Crystal, Space group, System, Method, Remark, Result, experiment
trigonal ZrMoSe3Te, P3m1, biaxially strained by -0.8% in the (0001) plane, r²SCAN+rVV10, -, strain perpendicular to the (0001) plane 0.479 %, -
ZrTi3Te4P2, -, "nanosheet, biaxially strained in plane by +3%", PBE, -, N(E) within ~0.2 eV of E_F 0.385 states/eV per atom, -
rhombohedral Au2O3I, R-3m, at 12 GPa, PBEsol, -, cell length a 6.222 angstrom; lattice parameter c 15.85 angstrom; ρ 10.67 g/cm³; mean nearest-neighbor separation 2.136 angstrom; min. O–1NN distance 1.999 angstrom; d_max from O to its first coordination shell 2.245 angstrom, -
orthorhombic W2MoO9, Cmmm, +2% uniaxial strain parallel to [100], PBE, -, uniaxial normal stress (compression negative) 6.622 GPa, -
monoclinic BaGa2Al2, C2/m, -, PBEsol, -, cell volume per atom 23 Å3/atom, -
monoclinic SnGe3Se4, C2/m, biaxially strained by -0.5% in the (001) plane, PBEsol, -, elastic strain energy 0.522 meV atom⁻¹; mean in-plane stress (negative in compression) -0.664 GPa, -
In4GaAs3Sb2, Cm, -, PBEsol, -, cell length a 14.50 angstrom; b-axis length 4.369 angstrom; lattice parameter c 10.68 angstrom; ρ 5.629 g/cm³; mean nearest-neighbor separation 2.612 angstrom; lattice parameter β (conventional cell) 119.5 °, -
orthorhombic WPbSi2O8, Pmmm, -, SevenNet-l3i5 (machine-learned potential), -, cell volume per atom 11 Å3/atom, -
Nb6GaSn, Pm-3, -, MACE-MPA-0 (machine-learned potential), -, cell volume per atom 18 Å3/atom, -
rhombohedral In4C3, R-3m, -, r2SCAN, -, N(E) within ~0.2 eV of E_F 0.020 states/eV per atom, -
Li2CdZnF6, R3, -1% biaxial strain in the (11-20) plane, vdW-DF2, -, electron band mass 0.52 m_0, -
Ca2LaNbO6, Fm-3m, -, HSE06@PBE, -, calculated bandgap 4.6 eV, -
cubic BaCd4La, F-43m, -, PET-MAD-S 1.6 (machine-learned potential), -, E_form -0.3 eV atom⁻¹, -
orthorhombic Cd2SSe, I212121, -, PBEsol, -, hole effective mass (harmonic mean over directions) 0.199 m_0, -
RbBa2V3O10, P4/mmm, -, PBE+U, -, largest on-site spin moment 0.000 Bohr magnetons, -
zinc-blende AlSb, -, -, CHGNet 0.3.0+D3(BJ) (machine-learned potential), -, bulk modulus B_0 54 GPa, bulk modulus = 57.3 GPa (4-coordinated)
monoclinic CdGa2SnSb4, Cm, -, PBE, doubtful: it includes the strain energy of another functional's geometry, E_form -0.1 eV atom⁻¹, -
zinc-blende InAs, -, biaxially strained by +2% in the (001) plane, revPBE, without LO-TO splitting, highest optical phonon frequency at Γ 190 cm^-1, "unstrained InAs (F-43m): highest zone-centre phonon = 221.8 cm⁻¹ (polycrystal, 295 K, micro-Raman)"
cubic MgCd, Fd-3m, -, PET-OMat-S (machine-learned potential), -, cell volume per atom 22 Å3/atom, MgCd (Pmma): volume = 21.31 Å³/atom (diffraction)
KSe3I, R3m, -, MACE-MPA-0 (machine-learned potential), -, E_form -0.3 eV atom⁻¹, -
Ge2HfZrO6, R3m, -, PBEsol, -, ρ 6.075 g/cm³; mean nearest-neighbor separation 1.990 angstrom; cell length a 5.775 angstrom; lattice parameter c 14.51 angstrom; ⟨d⟩ from the Ge site to its 3 NNs 1.986 angstrom, -
L12 LaPb3, Pm-3m, biaxially strained by -1% in the (001) plane, PET-OMAD-S (machine-learned potential), -, elastic strain energy 0.314 meV atom⁻¹; mean in-plane stress (negative in compression) -0.173 GPa, -
hexagonal SnSbF, P-6m2, -, PBE, -, N(E) within ~0.2 eV of E_F 0.446 states/eV per atom, -
tetragonal SnSiC2, P-4m2, -, PBEsol, -, E_form 0.3 eV atom⁻¹, -
fluorite-type PtAl2, Fm-3m, -, PBE, -, cell volume per atom 18 Å3/atom, volume = 17.20 Å³/atom (diffraction)
cubic Na3SbSe4, -, -, PBEsol, doubtful, mean electronic dielectric constant ε_∞ 6.158; direction-averaged n(0) 2.482, -
tetragonal SiWO5, I4mm, -, LDA, doubtful: it includes the strain energy of another functional's geometry, E_form -2.5 eV atom⁻¹, -
tetragonal Al3As2Sb, I-4m2, biaxially strained by -2% in the (001) plane, r2SCAN, -, cell volume per atom 24 Å3/atom, -
tetragonal HfZr2N3, I4/mmm, -1.6% uniaxial strain parallel to [001], PBEsol, -, strain averaged over the two transverse directions 0.271 %, -
monoclinic H4SnN2F2, C2/m, -, rev-vdW-DF2, doubtful, hole effective mass (harmonic mean over directions) 1.027 m_0, -
LiNbO3-type MgSnO3, -, at 5 GPa, r2SCAN, -, cell length a 5.195 angstrom; lattice parameter c 13.89 angstrom; ρ 5.860 g/cm³; mean nearest-neighbor separation 2.014 angstrom, -
TaVS5, I4mm, -, PBE, -, cell volume per atom 32 Å3/atom, -